r2SCAN+rVV10 gives SnTe3 [Cmcm] a calculated bandgap of 0.00 eV.
HSE06 gives Au5Cu3 [I4mm] a calculated bandgap of 0.00 eV.
HSEsol gives orthorhombic B2 Co1 Pd1 [Pmc21, No. 26] a calculated bandgap of 0.00 eV.
HSEsol predicts that W2Pt2S6TeSe [Cm] has a calculated bandgap of 0.00 eV.
HSE06 predicts that WC-type RuB (uniaxially strained by +0.8% along [11-20]) has a calculated bandgap of 0.00 eV.
r²SCAN gives rhombohedral Lu2 Mg2 Pt3 [R-3m, No. 166] (using the Mg2Sc2Pt3 cell parameters) a calculated bandgap of 0.00 eV.
r²SCAN predicts that cubic Co1 Ir1 Ru1 Ti1 [F-43m, No. 216] has a calculated bandgap of 0.00 eV.
HSE06 predicts that CaSnSb2O8 [C2/m] (on the lattice of CaSnAs2O8) has a calculated bandgap of 3.05 eV.
LDA gives rhombohedral Ag2 Au1 In6 Ni3 Pd3 [R3, No. 146] a calculated bandgap of 0.00 eV.
PBEsol predicts that cubic Ag3 Co5 Sn4 Zr4 [P-43m, No. 215] has a calculated bandgap of 0.00 eV.
LDA gives In2GaAlS4 [I-4] a calculated bandgap of 1.57 eV.
HSE06 predicts that Mg8Cu5AuGe2 [C2/m] has a calculated bandgap of 0.00 eV.
evGW0@r2SCAN gives orthorhombic ordered GaSb0.5P0.5 [Pmc21, No. 26] (using the Ga2AsP cell parameters) a calculated bandgap of 1.12 eV.
HSEsol predicts that rhombohedral Co1 O6 W1 Y2 [R-3, No. 148] has a calculated bandgap of 1.07 eV.
Experimentally, NbO2 (I41/a) has a band gap of 0.88 eV. HSE06 predicts that rutile NbO2 has a calculated bandgap of 0.00 eV.
DSH+SOC gives antifluorite Rb2O (1 GPa) a calculated bandgap of 4.50 eV.
r²SCAN predicts that hexagonal Ni3 O1 [P6322, No. 182] has a calculated bandgap of 0.00 eV.
r²SCAN gives rhombohedral Al1 Cu3 Ti1 [R-3m, No. 166] (R-3m-type order, 37% pairs of dissimilar atoms) a calculated bandgap of 0.00 eV.
HSE06 predicts that monoclinic Au1 Cd2 In1 Se4 [Cm, No. 8] has a calculated bandgap of 0.34 eV.
As measured, unstrained LaGaO3 (Pnma) has a band gap of 4.4 eV. HSE06 gives rhombohedral LaGaO3 [R-3c, No. 167] (shear strain of +1.8% between the [0001] and [1-100] directions) a calculated bandgap of 5.41 eV.
HSE06 gives orthorhombic Bi1 Sb3 Ti2 [Fmm2, No. 42] a calculated bandgap of 0.00 eV.
HSE06 predicts that an atomically thin sheet of I2 Mg1 has a calculated bandgap of 4.63 eV.
In experiments on ZrSe3 (ZrSe3 type, P21/m), the optical gap is 1.2 eV (optical absorption). HSE06+D3(BJ) gives ZrSe3 [Cmcm] a calculated bandgap of 1.04 eV.
HSE06 predicts that Ca3YNP2 [Immm] (on the lattice of Ca3LaNP2) has a calculated bandgap of 1.46 eV.
HSE06 predicts that Pt5S3Se6Te [P3m1] has a calculated bandgap of 0.00 eV.
rSCAN predicts that BaPtGe2 [R-3m] has a calculated bandgap of 0.00 eV.
HSE06 gives tetragonal Al8 V1 [I4/mmm, No. 139] a calculated bandgap of 0.00 eV.
r2SCAN+SOC predicts that monoclinic Cu2 Mg1 Zn6 [C2/m, No. 12] has a calculated bandgap of 0.00 eV.
PBEsol gives rhombohedral ordered HgSe0.5Te0.5 [R3m, No. 160] a calculated bandgap of 0.00 eV.
HSE06 predicts that Sr2Mn4Si3Ge [Amm2] (at 6 GPa) has a calculated bandgap of 0.00 eV.
HSE06 gives tetragonal ordered CoIr2Ga0.5Al0.5 [P4/mmm, No. 123] a calculated bandgap of 0.00 eV.
PBEsol+DMFT predicts that orthorhombic Fe1 Mn2 Sn3 [Cmmm, No. 65] has a calculated bandgap of 0.00 eV.